DFT results

Calculations on Ga₂B₂N₃Sb (space group R3m, No. 160) with r²SCAN yield a formation energy per atom of -0.1 eV atom⁻¹.

With GW (G0W0@HSE06), we obtain for MgCu2SiSSe3 (space group P1) (P1 order with 67% unlike pairs) a calculated band gap of 2.5 eV.

With r²SCAN, we obtain for MgZn₄STe₄ (space group I4̄m2, No. 119) (+3% strain applied along the [110] axis) an average volume per atom of 28 Å3/atom.

With optB86b-vdW+U+SOC, we obtain for UNCl (space group P4/nmm) (+3% uniaxial strain along [001]) a calculated band gap of 1.3 eV.

Calculations on CuAu-type NbIr (-2.4% (100) biaxial strain) with r²SCAN yield an average volume per atom of 15 Å3/atom. In experiments on unstrained NbIr (P4/mmm), the volume is 15.65 Å³/atom (diffraction).

Calculations on N-Nb₂O₅ (space group C2/m, No. 12) (-3.6% (001) biaxial strain) with r²SCAN+D3(BJ)-ATM (remark: doubtful: the cell isn't fully relaxed) yield an average volume per atom of 13 Å3/atom. In the lab, unstrained Nb2O5 (C2/c) shows a volume of 11.91 Å³/atom (diffraction).

Calculations on C16H20S2 (space group P-1) (at 4 GPa) with r²SCAN+D3(BJ)-ATM yield an average volume per atom of 8 Å3/atom.

With BLYP, we obtain for MgZn3STe3 (space group Amm2) (+2% uniaxial strain along [100]) (remark: doubtful: the differences between the cells may be largely numerical noise or rounding) an electron effective mass m* of 0.10 m_0.

Calculations on C17H10FN3O2 (space group P-1) (at 4.5 GPa) with rVV10 (remark: without LO-TO splitting) yield a highest optical phonon frequency at Γ of 3220 cm-1.

With HSE12s, we obtain for In₂Ga₂PSb₃ (space group P3m1, No. 156) a calculated band gap of 0.0 eV.

With rVV10, we obtain for InSc₃STe₅ (space group Cm, No. 8) a formation energy per atom of -1.0 eV atom⁻¹.

Calculations on Nb₂BiS₆ (space group C2/m, No. 12) (ε_biax = -1.5% in the (001) plane, all other strains zero) with GGA-PBEsol yield a DOS near E_F (about ±0.2 eV) of 0.257 states/eV per atom, an energy difference ΔE with respect to the unstrained lattice of 5.504 meV per atom and a half-trace of the in-plane stress tensor (compression negative) of -2.357 GPa.

With AM05, we obtain for Pb₄Fe₃O₈I (space group P4/mmm, No. 123) (pressure: 3 GPa) a net spin moment of 0.8 μB/atom.

With GGA-PBEsol, we obtain for InGaAlN₃ (space group I4mm, No. 107) an average volume per atom of 11 Å3/atom.

With WC, we obtain for AsNO (space group Cc) an electron effective mass m* of 0.56 m_0.

Calculations on YSc2InN (space group P4/mmm) (-1.5% biaxial strain in the (100) plane) with r²SCAN yield a c-axis length of 4.677 Å, a density of 5.402 g cm⁻³, a nearest-neighbor distance averaged over all atoms of 2.447 Å, a shortest In–X distance (X in the first shell) of 3.180 Å, a d_max from In to its first coordination shell of 3.262 Å and a strain perpendicular to the (100) plane of 0.850 %.

Calculations on FeCl₂F₆ (space group R3̄, No. 148) with r²SCAN+D3(BJ) (remark: doubtful) yield a formation energy per atom of -1.4 eV atom⁻¹.

Calculations on LaZnGeI (space group R3̄m, No. 166) with r²SCAN+D3(BJ) yield a direction-averaged hole mass m_h (harmonic mean) of 0.467 m_0.

With TPSS, we obtain for Mg₂RhAl (space group P6₃/mmc, No. 194) a formation energy per atom of -0.4 eV atom⁻¹.

Calculations on Zr₂FeIr₂CoAl₂ (space group P4̄m2, No. 115) (uniaxially strained by +1.5% along [001], zero transverse strain) with GGA-PBEsol yield a DOS near E_F (about ±0.2 eV) of 0.319 states/eV per atom, an electron spin polarization in an energy window around E_F of -5.61 %, a maximum site-projected spin moment of 0.967 Bohr magnetons, an energy difference ΔE with respect to the unstrained lattice of 2.706 meV per atom and a σ_uniaxial (tensile > 0) of 3.987 GPa.

Calculations on Sn₃SeTe₂ (space group C2/c, No. 15) (-2.4% (001) biaxial strain) with GGA-PBEsol yield an average volume per atom of 29 Å3/atom.

With TASK, we obtain for AuCN (space group R3m, No. 160) an electron effective mass m* of 0.45 m_0.

Calculations on NbNi₂Cu₃Al₂ (space group P3m1, No. 156) with PET-OMat-S (machine-learned potential) yield a formation energy per atom of -0.2 eV atom⁻¹.

With PBEsol+SOC, we obtain for SmSnO (space group P4/nmm, No. 129) a DOS near E_F (about ±0.2 eV) of 2.772 states/eV per atom, a maximum site-projected spin moment of 5.138 Bohr magnetons and a largest orbital moment magnitude on any atom of 2.178 Bohr magnetons.

With LDA, we obtain for BaBi₂HfO₆ (space group R3, No. 146) (remark: doubtful: it includes the strain energy of another functional's geometry) a formation energy per atom of -2.4 eV atom⁻¹.

Calculations on Rb₂VSeCl₅ (space group I4mm, No. 107) with PBEsol+U (remark: doubtful) yield a direction-averaged hole mass m_h (harmonic mean) of 1.715 m_0.

With r²SCAN, we obtain for Zr2WMo (space group P4mm) a formation energy per atom of 0.1 eV atom⁻¹.

Calculations on HfTi3CrC5 (space group R3m) (-1.5% biaxial strain in the (0001) plane) with SCAN+rVV10 yield a DOS near E_F (about ±0.2 eV) of 0.263 states/eV per atom, an energy difference ΔE with respect to the unstrained lattice of 8.568 meV per atom and a half-trace of the in-plane stress tensor (compression negative) of -8.879 GPa.

With GFN1-xTB (tight binding), we obtain for MgTi₂O₄ (space group Fd3̄m, No. 227) (-2.4% (111) biaxial strain) a DOS near E_F (about ±0.4 eV) of 1.049 states/eV per atom, an energy difference ΔE with respect to the unstrained lattice of 7.401 meV per atom and a half-trace of the in-plane stress tensor (compression negative) of -5.861 GPa.

Calculations on L10 PtMn with PBEsol+DMFT yield a largest persistent d-electron local moment in the paramagnet of 3.754 Bohr magnetons and a largest unscreened (instantaneous) d-shell local moment of 3.885 Bohr magnetons.

With OFR2, we obtain for Nb₂BiO₆ (space group C2/m, No. 12) (remark: doubtful: it includes the strain energy of another functional's geometry) a formation energy per atom of -2.3 eV atom⁻¹.

Calculations on cubic CaCrO₃ with optB88-vdW (remark: not the ground state) yield a net spin moment of 0.4 μB/atom.